Simulation summary

Calculations on Ag2LaSrGe2 (P-3m1, No. 164) with DFT-PBEsol (remark: doubtful: it relaxed to a cell whose proportions differ from the given one's by over 8%) yield a lowest q = 0 optical phonon frequency ν_opt (minus sign if imaginary) of 53.34 cm-1.

With hybrid DFT (HSE06), we obtain for BeCsBrCl2 (Cc, No. 9) (-2.4% [100] uniaxial strain) a calculated band gap E_g of 6.44 eV.

Calculations on SnHgAgCuSe4 (I-4, No. 82) with PET-OMat-S (machine-learned potential) yield a ΔE_f of -0.26 eV/atom.

Calculations on Sn2Ge2S3Se (Cm, No. 8) with hybrid DFT (HSE06) yield a calculated smallest valence-to-conduction band gap at the same k-point of 0.207 eV.

Calculations on ZnGePAs (I212121, No. 24) with PET-OMAD-S (machine-learned potential) yield a ΔE_f of -0.16 eV/atom.

With DFT (r2SCAN), we obtain for Re2NbZr (P4/mmm, No. 123) (+2.25% [100]/[001] shear strain) an average nearest-neighbour interatomic distance of 2.765 angstrom, a minimum distance from Zr to its nearest neighbors of 2.828 angstrom and a distance from zirconium to the furthest atom in its first coordination sphere of 2.871 angstrom.

Experimentally, unstrained Cd (P63/mmc) has a resistivity of 7.3 μΩ cm (293 K, electrical conductivity). With DFT-PBEsol, we obtain for hcp Cd (P63/mmc, No. 194) (-0.75% [11-20] uniaxial strain) an electrical resistivity at 300 K of 7.9 micro-ohm cm.

Calculations on In2Se (P-3m1, No. 164) with DFT (r2SCAN) yield a cell volume per atom of 27.4 Å3/atom.

Calculations on CuTiSiP (P4/nmm, No. 129) with PET-OMAD-S (machine-learned potential) (remark: without LO-TO splitting) yield a maximum zone-center phonon frequency (no LO-TO splitting) of 399 cm-1.

Calculations on Mg2SiGePSb3 (P1, No. 1) with PET-OMAD-S (machine-learned potential) yield a ΔE_f of -0.10 eV/atom.

With DFT (r2SCAN), we obtain for Re2SrBa2O8 (R-3m, No. 166) (remark: not the ground state) a cell volume per atom of 16.7 Å3/atom.

As measured, unstrained MoZnO4 (P-1) has a volume of 14.27 Å³/atom (diffraction). With DFT-PBEsol, we obtain for monoclinic MoZnO4 (biaxially strained by -4.5% in the (100) plane) a cell volume per atom of 10.3 Å3/atom.

With DFT (LDA), we obtain for AlBSb2 (P-4m2, No. 115) (remark: without LO-TO splitting) a maximum zone-center phonon frequency (no LO-TO splitting) of 543 cm-1.

Calculations on Al4PAsSb2 (Amm2, No. 38) with DFT (LDA) yield a m_e* of 0.17 m_e.

With DFT (r2SCAN), we obtain for Fe2TaZr (P4/mmm, No. 123) a density of electronic states g(E) within roughly 0.2 eV on either side of the Fermi level of 0.709 states/eV per atom, a ⟨v_F⟩ of 3.891 10⁵ m/s and a maximum local spin moment of 1.491 Bohr magnetons.

Calculations on InGaAs2 (R-3m, No. 166) with DFT (r2SCAN) yield a density of electronic states g(E) within roughly 0.2 eV on either side of the Fermi level of 0.529 states/eV per atom, a ⟨v_F⟩ of 7.715 10⁵ m/s, an isotropically averaged Drude plasma energy of 7.317 eV, an intraband plasma frequency ω_p (E ∥ ab) of 7.320 eV, a Drude ħω_p (c-axis component) of 7.310 eV and a product of resistivity and electron mean free path, averaged over directions of 8.683 10⁻¹⁶ Ω m².

Experimentally, TiC (Fm-3m) has a formation enthalpy of -0.956 eV/atom (298 K). With PET-OMat-S (machine-learned potential), we obtain for TiC (P-6m2, No. 187) a ΔE_f of -0.18 eV/atom.

With BEEF-vdW, we obtain for In3AlAs2Sb2 (Cmm2) a θ_D from elastic constants of 221.9 K.

With r2SCAN+D3(BJ), we obtain for Mo2WS2Se4 (Cm, No. 8) (-1.2% [010] uniaxial strain) a lattice parameter a of 15.93 angstrom, a length of lattice vector b of 3.222 angstrom, a c of 7.459 angstrom, a D_calc of 7.142 g cm⁻³, an average nearest-neighbour interatomic distance of 2.462 angstrom and a minimum distance from Se to its nearest neighbors of 2.510 angstrom.

Calculations on GaAlMgO4 (Imma, No. 74) with MACE-MPA-0+D3(BJ) (machine-learned potential) yield a ΔE_f of -2.78 eV/atom.

With DFT-PBEsol, we obtain for AlPdZrLi (F-43m, No. 216) a lowest q = 0 optical phonon frequency ν_opt (minus sign if imaginary) of 186.9 cm-1 and a n_e − n_o of 0.000.

Calculations on GeSi3 (P-4m2) (+2.4% uniaxial strain along [100], other dimensions held) with DFT (r2SCAN) yield a calculated band gap E_g of 0.54 eV.

Calculations on SnAlO3 (P-31m, No. 162) (fixed AlGeO3 cell) with hybrid DFT (HSE06) yield a calculated band gap E_g of 4.24 eV.

Calculations on Zn3Rh2La (P6/mmm, No. 191) with DFT (r2SCAN) yield a lattice parameter a of 5.432 angstrom, a c of 4.098 angstrom, a D_calc of 8.576 g cm⁻³, an average nearest-neighbour interatomic distance of 2.673 angstrom, a minimum distance from Rh to its nearest neighbors of 2.580 angstrom and a distance from rhodium to the furthest atom in its first coordination sphere of 2.580 angstrom.